hcp Ru / DFT-PBEsol / lattice constant a: 2.689 Å / unit-cell edge length c: 4.249 Å / density: 12.62 g/cm3 / average nearest-neighbor distance ⟨dNN⟩: 2.631 Å / separation of the closest pair of atoms: 2.631 Å; vs expt.: a = 2.699, c = 4.273 Å (hcp), density = 12370 kg/m³ (293 K)
GeBi2Sb2Te7 (P3m1), Br substituting for Te (site 2 of 7), 1 in 21 / rev-vdW-DF2 / lattice constant a: 4.369 Å / unit-cell edge length c: 23.59 Å / average distance from the dopant site to its 3 nearest neighbors: 3.104 Å / volume change per atom: 0.542 %
NbReSi (P31m), As substituting for Si (6-fold site), 1 in 9 / DFT-r2SCAN / lattice constant a: 6.748 Å / unit-cell edge length c: 3.434 Å / average distance from the dopant site to its 6 nearest neighbors: 2.576 Å / volume change per atom: 1.368 %
Ga4TeSe2S (P3m1), S-site Br, 1 in 4 / PBE+D3(BJ) / lattice constant a: 3.850 Å / unit-cell edge length c: 15.91 Å / average distance from the dopant site to its 3 nearest neighbors: 2.721 Å / volume change per atom: 1.520 %
CaAg4Bi2 (R-3m) / DFT-PBE / lattice constant a: 4.860 Å / unit-cell edge length c: 24.47 Å / density: 8.855 g/cm3 / average nearest-neighbor distance ⟨dNN⟩: 2.990 Å / separation of the closest pair of atoms: 2.938 Å
Hf2CSn MAX phase / DFT-PBEsol / lattice constant a: 3.306 Å / unit-cell edge length c: 14.31 Å; vs expt.: a = 3.321, c = 14.37 Å (211 MAX phase, hexagonal, powder, 300 K, energy-dispersive synchrotron XRD)
CoAlO3 (R-3) / DFT-PBEsol / lattice constant a: 4.786 Å / unit-cell edge length c: 12.86 Å
GeBiSb3Te7 (P3m1) / r²SCAN+rVV10 / lattice constant a: 4.296 Å / unit-cell edge length c: 24.19 Å
Cs6OCl4 (R-3c), Cl-site S (8-fold site), 1 in 16 / DFT-PBEsol / lattice constant a: 13.12 Å / unit-cell edge length c: 16.46 Å / average distance from the dopant site to its 8 nearest neighbors: 3.511 Å / volume change per atom: -0.324 %
GeSiO4 (P21) / DFT-PBEsol / lattice constant a: 4.991 Å / cell parameter along the b axis: 5.029 Å / unit-cell edge length c: 7.028 Å
ZrTiO4 (Pnc2) / DFT-PBEsol / lattice constant a: 5.005 Å / cell parameter along the b axis: 4.811 Å / unit-cell edge length c: 5.594 Å
Si3C (P-4m2) / DFT-PBE / lattice constant a: 3.445 Å / unit-cell edge length c: 5.032 Å
Li3Mg3Ag2 (Amm2), Mg-site Au (site 1 of 2), 16.7% Au / DFT-PBEsol / lattice constant a: 4.579 Å / cell parameter along the b axis: 6.637 Å / unit-cell edge length c: 9.111 Å / average distance from the dopant site to its 12 nearest neighbors: 2.899 Å / volume change per atom: -3.961 %
Ga2InN3 (P-3m1), In-site Sn, 1 in 4 / DFT-PBE / lattice constant a: 3.147 Å / unit-cell edge length c: 7.703 Å / average distance from the dopant site to its 6 nearest neighbors: 2.265 Å / volume change per atom: 1.535 %
Ga2AlSb3 (Cm), Sb-site Te (site 3 of 6), 16.7% Te / DFT-r2SCAN / lattice constant a: 22.54 Å / cell parameter along the b axis: 4.435 Å / unit-cell edge length c: 7.546 Å / average distance from the dopant site to its 4 nearest neighbors: 2.765 Å / volume change per atom: 2.414 %
ScAlB2N4 (Pm) / DFT-PBEsol / lattice constant a: 4.428 Å / cell parameter along the b axis: 2.870 Å / unit-cell edge length c: 5.354 Å
Ti4VCrC4 (P-1) / DFT (LDA) / lattice constant a: 2.962 Å / cell parameter along the b axis: 5.133 Å / unit-cell edge length c: 7.193 Å
alpha-AuSe (C2/m), P substituting for Se (site 1 of 2), 1 in 12 / r²SCAN+D3(BJ) / lattice constant a: 11.95 Å / cell parameter along the b axis: 3.749 Å / unit-cell edge length c: 8.441 Å / average distance from the dopant site to its 3 nearest neighbors: 2.362 Å / volume change per atom: -1.476 %
Ta3Mo3C4Si2 (P-3m1), Mo-site vanadium (3-fold site), 16.7% V / DFT-PBE / lattice constant a: 3.120 Å / unit-cell edge length c: 17.66 Å / average distance from the dopant site to its 3 nearest neighbors: 2.087 Å / volume change per atom: -0.811 %
Mg2SiO4 (P-3m1), Cl substituting for O (site 2 of 2), 1 in 24 / DFT-PBEsol / lattice constant a: 6.031 Å / unit-cell edge length c: 4.819 Å / ⟨dNN⟩ at the dopant site: 2.345 Å / volume change per atom: 3.485 %
SrAg2Si2 (I4/mmm) / DFT-r2SCAN / lattice constant a: 4.390 Å / unit-cell edge length c: 10.48 Å; vs expt.: a = 4.38, c = 10.48 Å
PtHgSn (F-43m), Pt-site Ni, 1 in 8 / DFT-PBEsol / lattice constant a: 6.358 Å / average distance from the dopant site to its 8 nearest neighbors: 2.659 Å / volume change per atom: -1.694 %
Ga5ScN6 (R3), N-site P (site 3 of 4), 1 in 12 / DFT-r2SCAN / lattice constant a: 5.698 Å / unit-cell edge length c: 16.00 Å / average distance from the dopant site to its 4 nearest neighbors: 2.253 Å / volume change per atom: 5.524 %
In3GaP4 (Amm2), Pb substituting for Ga, under -0.75% of biaxial strain in the (001) plane, 1 in 4 / DFT-PBEsol / lattice constant a: 4.048 Å / cell parameter along the b axis: 8.100 Å / unit-cell edge length c: 11.85 Å / average distance from the dopant site to its 4 nearest neighbors: 2.694 Å / volume change per atom: 1.832 %
InGaO2, two-dimensional structure / DFT-PBE / lattice constant a: 3.223 Å / average nearest-neighbor distance ⟨dNN⟩: 1.991 Å / separation of the outermost nuclei along the surface normal: 3.854 Å / mean nearest-neighbour (NN) distance of indium for a coordination number of 3: 2.349 Å
FePI (Pmn21), Se substituting for P, 1 in 8 / DFT-PBEsol / lattice constant a: 3.548 Å / cell parameter along the b axis: 5.110 Å / unit-cell edge length c: 5.861 Å / average distance from the dopant site to its 3 nearest neighbors: 2.333 Å / volume change per atom: 1.997 %
Ga3Al2Sb5 (Cm), Ga-site Hg (site 2 of 3), 1 in 9 / DFT-PBEsol / lattice constant a: 7.540 Å / cell parameter along the b axis: 4.356 Å / unit-cell edge length c: 17.91 Å / average distance from the dopant site to its 4 nearest neighbors: 2.747 Å / volume change per atom: 0.792 %
Pt3Au (Cmmm), Pt-site Ag (next to 2 Au and 10 Pt), 4.17% Ag / DFT-PBEsol / lattice constant a: 5.583 Å / cell parameter along the b axis: 7.963 Å / unit-cell edge length c: 2.789 Å / average distance from the dopant site to its 12 nearest neighbors: 2.809 Å / volume change per atom: 0.255 %
dhcp Al / DFT-PBE / lattice constant a: 2.848 Å / unit-cell edge length c: 9.394 Å / density: 2.715 g/cm3 / average nearest-neighbor distance ⟨dNN⟩: 2.848 Å / separation of the closest pair of atoms: 2.848 Å; vs expt.: Al (phase not stated): density = 2.7 g/cm³ (4.2 K, 99.7% purity)
Cs2SnI6 double perovskite / DFT-r2SCAN / lattice constant a: 11.84 Å / density: 4.590 g/cm3 / average nearest-neighbor distance ⟨dNN⟩: 3.174 Å / separation of the closest pair of atoms: 2.884 Å; vs expt.: a = 11.628 Å (cubic vacancy-ordered perovskite, powder XRD)
In3GaTe2Se2 (P3m1), In-site Pb (next to 1 In and 3 Se), 1 in 12 / PBE+D3(BJ) / lattice constant a: 4.145 Å / unit-cell edge length c: 16.74 Å / average distance from the dopant site to its 4 nearest neighbors: 2.881 Å / volume change per atom: 1.040 %
HfZr2CN2 (P3m1), Zr-site Sn (next to 6 N), 1 in 8 / DFT-PBEsol / lattice constant a: 3.262 Å / unit-cell edge length c: 7.952 Å / average distance from the dopant site to its 6 nearest neighbors: 2.355 Å / volume change per atom: 2.008 %